Simulation summary

According to EAM (force field), intermetallic Co2Ag3Al2 (C2/m) (biaxial ε∥ = -0.8%, (001) plane) (remark: doubtful: it relaxed to a cell whose proportions differ from the given one's by over 8%) has a V/N of 15.1 A^3/atom.
At the DFT (r2SCAN) level, Cu2AsCl (P3m1) shows a V/N of 17.1 A^3/atom.
At the DFT (LDA) level, Al3InNSb3 (R3m) shows a V/N of 25.1 A^3/atom.
At the SCAN level, intermetallic Rh4NiCu (P3m1) (remark: doubtful: the cell isn't fully relaxed) shows a V/N of 12.9 A^3/atom.
At the AM05 level, CsBrF2 (R-3m) shows a V/N of 32.6 A^3/atom.
According to MACE-MPA-0 (machine-learned potential), SnPb4Se2Te3 (R3m) (P = 1 GPa) has a V/N of 32.0 A^3/atom.
According to DFT (PBEsol), Cr3CP (Cmcm) (AFM, alternating (100) planes) has a V/N of 10.2 A^3/atom.
At the r2SCAN+rVV10 level, titanium tin platinum sulfide (TiSnPtS6) (P-31c) shows a V/N of 21.1 A^3/atom.
At the DFT (r2SCAN) level, copper gallium manganese selenide (CuGa4MnSe8) (R3m) shows a V/N of 21.6 A^3/atom.
At the DFT (PBEsol) level, Zn2Pb2SeTe3 (P-4m2) (P = 3 GPa) shows a V/N of 31.1 A^3/atom.
According to DFT (r2SCAN), Ti6AgIn (Pm-3) (at 1.5 GPa) has a V/N of 17.1 A^3/atom.
According to DFT (r2SCAN), CdPb2S2Se (Immm) has a V/N of 25.3 A^3/atom.
At the PET-OMAD-S (machine-learned potential) level, Sn3SSeTe (C2) (C2 ordering, 71% unlike pairs) (remark: doubtful) shows a V/N of 27.0 A^3/atom.
According to MACE-MPA-0 (machine-learned potential), intermetallic Pd6Ni2AgSn3 (C2/m) has a V/N of 16.1 A^3/atom.
At the PET-OMat-S (machine-learned potential) level, Ga3AlPAs3 (Pmm2) (+3% uniaxial strain along [100]) shows a V/N of 23.3 A^3/atom.
According to AM05, Na2GaH5 (P4/mmm) has a V/N of 12.4 A^3/atom.
At the DFT (PBEsol) level, Na2ZnSiSe4 (I-4) (at 4 GPa) shows a V/N of 22.0 A^3/atom.
According to DFT (LDA), zinc phosphide (ZnP2) (R3m) (biaxial ε∥ = -1%, (11-20) plane) has a V/N of 14.9 A^3/atom. Experimentally, unstrained ZnP2 (P41212) has a volume of 19.99 Å³/atom (diffraction).
At the r2SCAN+D3(BJ) level, CCl3F3Si (C2/m) (P = 2 GPa) shows a V/N of 17.9 A^3/atom. In the lab, CCl3F3Si (C2/m) at ambient pressure shows a volume of 21.24 Å³/atom (diffraction).
At the PET-OMat-S (machine-learned potential) level, intermetallic Fe3Co5Pd2 (P3m1) shows a V/N of 12.1 A^3/atom.
At the DFT (PBEsol) level, lutetium rhodium oxide (Lu3RhO) (R-3c) shows a V/N of 18.3 A^3/atom.
According to DFT (r2SCAN), ZrMoSi (Pnma) (-2% biaxial strain in the (100) plane) has a V/N of 16.5 A^3/atom.
According to DFT (PBEsol), intermetallic RuRe3 (P2_1/m) has a V/N of 14.3 A^3/atom.
At the hybrid DFT (HSE06) level, strontium palladium antimonide (SrPdSb) (P6_3/mmc) shows a V/N of 27.5 A^3/atom.